Simulation summary

Within DFT (r2SCAN), HfInS2 (space group R-3m) is found to have a crystal density of 6.056 g/cc, an average nearest-neighbor distance of 2.649 Å, a lattice parameter a of 3.553 Å, a c lattice constant of 26.89 Å and an average distance from the S site to its 3 nearest neighbors of 2.534 Å.
Within TASK, K2NiF4-type Ca2GeO4 (space group I4/mmm) (-1.5% biaxial strain in the (001) plane) is found to have a calculated electronic band gap of 5.2 eV.
Within HSE12s, Ga2Al2NSb3 (space group Cm) is found to have an average volume per atom of 23 A^3/atom.
Within r2SCAN+D3(BJ), LaGdH2I4 (space group C2/m) is found to have a net magnetic moment μ of 0.9 μB per atom.
ScSCl (space group Pmmn) was studied in r2SCAN+D3(BJ), where its bulk modulus B equals 34 GPa.
Within DFT (r2SCAN), Y5C (space group R-3m) (-1.2% uniaxial strain along [1-100]) is found to have a lattice parameter a of 3.575 Å, a c lattice constant of 45.48 Å, a crystal density of 4.481 g/cc, an average nearest-neighbor distance of 3.018 Å, a minimum first-shell distance around C of 2.462 Å and a maximum distance from C to its first-shell neighbors of 2.480 Å.
SrAg2AuGa4 (space group I4/mmm) (+3.6% uniaxial strain along [001]) was studied in DFT (r2SCAN), where its average Poisson strain equals -1.533 %.
Y5Cu4Al (space group P4/mmm) (on the lattice of Sc5Cu4Al) was studied in PET-OMat-S (machine-learned potential), where its VRH shear modulus G equals 46.46 GPa, its Young's modulus E in the Hill approximation equals 125.8 GPa, its second-order elastic constant C11 equals 181.6 GPa, its second-order elastic constant C12 equals 120.4 GPa, its second-order elastic constant C13 equals 130.0 GPa and its second-order elastic constant C33 equals 170.4 GPa.
Within DFT (PBEsol), TaWV2C4 (space group C2/m) (on the lattice of ZrWV2C4) is found to have a VRH shear modulus G of 194.2 GPa, a Young's modulus E in the Hill approximation of 475.3 GPa, a polycrystalline Poisson's ratio ν (Hill average) of 0.223, a polycrystalline longitudinal elastic wave velocity vl of 7.164 km s⁻¹, a transverse acoustic velocity vT in polycrystalline form of 4.276 km s⁻¹ and a θD from the mean sound velocity of 652.8 K.
Within DFT (PBEsol), LaF3 (space group P63/mmc) (+2% uniaxial strain along [0001], other dimensions held) is found to have an optical transition energy (median) of 11.15 eV, an E_strained − E_unstrained of 3.321 meV per atom and a uniaxial stress (+ tensile, − compressive) of 4.588 GPa.
Within DFT (r2SCAN), CrIr3 (space group Pm-3m) (+1.5% uniaxial strain along [111]) is found to have a lattice parameter a of 3.819 Å, a crystal density of 18.74 g/cc, an average nearest-neighbor distance of 2.685 Å, a minimum first-shell distance around Ir of 2.685 Å, a maximum distance from Ir to its first-shell neighbors of 2.716 Å and an average Poisson strain of -0.232 %. As measured, unstrained CrIr3 (α', ordered Cu3Au type, Pm-3m) has a = 3.801 Å.
Hf4GaO8 (space group F-43m) was studied in BLYP, where its mean density of states in a window of roughly ±0.4 eV centred on EF equals 0.234 states/eV per atom.
C54 TiGe2 (+3% uniaxial strain along [100]) was studied in DFT (r2SCAN), where its lattice parameter a equals 5.196 Å, its unit-cell edge length b equals 8.618 Å, its c lattice constant equals 8.672 Å, its crystal density equals 6.606 g/cc, its average nearest-neighbor distance equals 2.619 Å and its minimum first-shell distance around Ge equals 2.619 Å. Experimentally, TiGe2 (Fddd) has a = 8.618, b = 5.037, c = 8.796 Å (powder XRD, on the paper's own axes). Experimentally, unstrained TiGe2 (TiSi2 type, Fddd) has a density of 6.69 g/cm³ (X-ray).
Within hybrid DFT (HSE06), ThPb (space group P4/mmm) (remark: doubtful: it includes the strain energy of another functional's geometry) is found to have a ΔHf of -0.4 eV/atom.
C22H12N2O2S (space group P-1) (at 4 GPa) was studied in PET-OMat-S+D3(BJ) (machine-learned potential), where its wavenumber of the lowest-lying optical phonon at the Brillouin zone centre (negative if imaginary) equals 56.78 1/cm.
Within r2SCAN+D3(BJ), Zr3Se2 (space group I4/mmm) (at 1.5 GPa) is found to have a calculated electronic band gap of 0.0 eV.
Within PET-OMat-S+D3(BJ) (machine-learned potential), C13H12N2O2 (space group P-1) (at 2 GPa) (remark: without LO-TO splitting) is found to have a top zone-centre optical mode of 3150 1/cm.
CoAu2In2 (space group P3m1) was studied in HSEsol, where its net magnetic moment μ equals 0.4 μB per atom.
Within DFT (PBEsol), Mn2FeMoO6 (space group R3) (remark: doubtful: the run may have ended in a false, metastable or unconverged electronic or spin state) is found to have a net magnetic moment μ of 1.0 μB per atom.
Na2CuSbS4 (space group Fmm2) was studied in PET-OMat-S (machine-learned potential), where its average volume per atom equals 25 A^3/atom.
Within DFT (LDA), Pb7SSe5Te (space group R3m) (+1.5% uniaxial strain along [0001]) is found to have a calculated direct band gap of 0.351 eV.
Within DFT (PBEsol), Li3BrI2 (space group Imm2) is found to have an average electron effective mass of 0.36 mₑ.
Within hybrid DFT (HSE06), SnPtS2Te2 (space group Imm2) (+1% uniaxial strain along [010]) (remark: doubtful) is found to have a calculated electronic band gap of 0.2 eV.
MnRu (space group Pm-3m) (on the lattice of MnFe) was studied in DFT (LDA), where its mean density of states in a window of roughly ±0.2 eV centred on EF equals 1.277 states/eV per atom, its average Fermi velocity equals 3.621 10⁵ m/s, its spin polarization around the Fermi energy equals 28.06 % and its maximum atom-resolved spin moment equals 2.149 Bohr magnetons.
Rh3Al3Si (space group R-3m) was studied in DFT (r2SCAN), where its second-order elastic constant C33 equals 310.8 GPa, its second-order elastic constant C44 equals 61.75 GPa, its polycrystalline Poisson's ratio ν (Hill average) equals 0.331, its polycrystalline longitudinal elastic wave velocity vl equals 6.392 km s⁻¹, its transverse acoustic velocity vT in polycrystalline form equals 3.213 km s⁻¹ and its θD from the mean sound velocity equals 440.7 K.
Mn2Co3Sn (space group P-3m1) was studied in rMS-RPBEl, where its calculated electronic band gap equals 0.0 eV.
Within TASK, Sc2Cu6Ge (space group C2/m) (at 6 GPa) is found to have a mean density of states in a window of roughly ±0.2 eV centred on EF of 0.426 states/eV per atom.
ScGaBr6 (space group Fm-3m) was studied in hybrid DFT (HSE06), where its ΔHf equals -1.2 eV/atom.
Y2AsP (space group P4/mmm) was studied in r2SCAN+rVV10 (remark: doubtful: it includes the strain energy of another functional's geometry), where its ΔHf equals -1.9 eV/atom.
Ru2NiAl (space group P4/mmm) was studied in optPBE-vdW, where its ΔHf equals -0.2 eV/atom.
Pt4S5Te3 (space group Pm) (+4.5% shear strain between [100] and [010]) was studied in r2SCAN+D3(BJ), where its average nearest-neighbor distance equals 2.459 Å, its minimum first-shell distance around Te equals 2.608 Å and its maximum distance from Te to its first-shell neighbors equals 2.648 Å.
β′-AgCd (+2.25% biaxial strain in the (001) plane) was studied in SCAN, where its mean density of states in a window of roughly ±0.2 eV centred on EF equals 0.244 states/eV per atom, its average Fermi velocity equals 15.82 10⁵ m/s and its direction-averaged in-plane stress σip (positive for tension) equals -0.673 GPa.